With PET-OMat-S (machine-learned potential), we obtain for Mg2GeSiP4 [I-4] a G_VRH of 32.75 GPa, an E_VRH of 84.43 GPa, a second-order elastic constant C11 of 106.7 GPa, a second-order elastic constant C12 of 47.77 GPa, a second-order elastic constant C13 of 54.45 GPa and a second-order elastic constant C33 of 78.68 GPa.

With DFT-PBEsol, we obtain for Sn6SSe4Te [P3m1] (with the lattice vectors of Ge6SSe4Te) a theoretical energy band gap of 0.00 eV.

As measured, InTe (I4/mcm) has a band gap of 0.22 eV (polycrystal, optical absorption). Calculations on indium(II) telluride [R-3m] with PBE0 yield a theoretical smallest direct gap of 1.414 eV.

Calculations on Sn3Pb2BeTe6 [C2/m] with DFT-HSE06 (remark: doubtful: it includes the strain energy of another functional's geometry) yield a heat of formation of -0.24 eV per atom.

Calculations on Cd4STe3 [Pmm2] with DFT-r2SCAN yield an electron effective mass of 0.10 m₀.

With HSE06+D3(BJ), we obtain for InGaS3 [Cmc21] (-3% uniaxial strain along [100]) a mean atomic volume of 21.2 Å³ per atom.

Calculations on BaRh3B2 [P6/mmm] (+2% biaxial strain in the (0001) plane) with DFT-HSE06 yield a D(E) averaged from about 0.2 eV below to about 0.2 eV above E_F of 0.226 states/eV per atom, a strain-induced change in total energy of 14.23 meV atom⁻¹ and a mean in-plane stress σ_∥ (positive = tensile) of 7.996 GPa.

Calculations on Ag2CaSe2 [P-3m1] with DFT-r2SCAN yield a mean atomic volume of 23.2 Å³ per atom.

With DFT-PBEsol, we obtain for NaPd3B [P6/mmm] a frequency of the lowest Γ-point optical mode (negative values denote imaginary frequencies) of 84.55 cm^-1.

With DSH, we obtain for Ga2MgSiO6 [I4/m] a theoretical energy band gap of 2.68 eV.

With DFT-PBEsol, we obtain for Ag2GeSSe2 [Imm2] (remark: without LO-TO splitting) a maximum zone-center phonon frequency (no LO-TO splitting) of 279 cm^-1.

In the lab, unstrained MoWS4 (alloy, P63/mmc) shows a smallest direct gap of 1.85 eV (photoluminescence). Calculations on MoWS4 [P-6m2] (+4.5% biaxial strain in (0001), no Poisson relaxation) with HSE06+D3(BJ) yield a theoretical smallest direct gap of 1.394 eV.